DFT results

In the lab, TiCo3 (Pm-3m) shows a volume of 11.80 Å³/atom (diffraction).
Q: What does LDA give for L12 TiCo3 (Pm-3m) (remark: doubtful)?
A: The atomic volume is 10.6 A^3/atom.

Task: estimate the r2SCAN result for Sc₂TiMnAu₈ (I4/mmm).
Answer: atomic volume 17.6 A^3/atom

Q: What does PBEsol give for BeMg₂ZnTe₄ (P4̄2m)?
A: The atomic volume is 28.9 A^3/atom.

Task: estimate the r2SCAN+SOC result for WAgGa (P4/nmm).
Answer: atomic volume 16.1 A^3/atom